DFT results

With r2SCAN+rVV10, we obtain for a Zn substitutional on vanadium in t-LaVO4 (1 of 6 replaced) a substitution energy of 11.26 eV.
Calculations on Ta5Au [Cmmm, No. 65] with r²SCAN yield a lattice constant a of 3.437 Å, a lattice constant b of 13.45 Å, a lattice constant c of 4.614 Å, a density of 17.15 g/cm³, a mean distance to the nearest neighbour of 2.820 Å and a shortest distance between two atoms of 2.817 Å.
With HSE06, we obtain for a (11-20)-oriented surface of Cr2RhN [R3m, No. 160] (film 8.0 angstroms in thickness) a calculated band gap of 0.00 eV.
With GGA-PBEsol, we obtain for a (1 0 0)-oriented surface of Ti2Nb3Ru5 [C2/m, No. 12] (film 19.4 angstroms in thickness) a work function of 4.03 eV.
With HSEsol, we obtain for a slab model of the (10-10) surface of GdLa2O3 (thickness: approx. 9 Å, indexing: ordered cell, substitution: Lu for outermost La) a largest spin moment on one atom of 6.994 μB.
Calculations on monazite-type SrSeO4 with HSE06 yield a volume of 14.8 Å³ per atom. Measurements on it find a volume of 14.52 Å³/atom (diffraction).
Calculations on CdI2 [P-3m1, No. 164] with r2SCAN+D3(BJ) yield a volume of 36.2 Å³ per atom. Measurements on it find a volume of 35.47 Å³/atom (diffraction).
With rev-vdW-DF2, we obtain for a Sb substitutional on P in Pt5NiP [P4/mmm, No. 123] (1 of 4 replaced) (remark: not the ground state; doubtful) a density of states within about 0.4 eV of the Fermi level of 1.143 states/eV per atom.
With r²SCAN, we obtain for Pt substituting for Pd (site 1 of 4) in LaHf2Pd9 [P4/mmm] (1 in 18) a density of states within about 0.4 eV of the Fermi level of 0.125 states/eV per atom.
With HSE06, we obtain for Ti2O3 [Immm, No. 71] (remark: doubtful: it relaxed to a cell whose proportions differ from the given one's by over 8%) a density of states within about 0.4 eV of the Fermi level of 0.065 states/eV per atom.
Calculations on Sc5Ga2Si [Fmmm, No. 69] with r2SCAN+SOC yield a density of states within about 0.4 eV of the Fermi level of 0.996 states/eV per atom.
With GGA-PBEsol, we obtain for a neutral Fe vacancy in FeCoPtNi5 [P4/mmm, No. 123] (supercell size: 32 atoms) a mean outward shift of the defect site's first shell of neighbours of -0.016 Å and a largest shift of a host atom of 0.024 Å.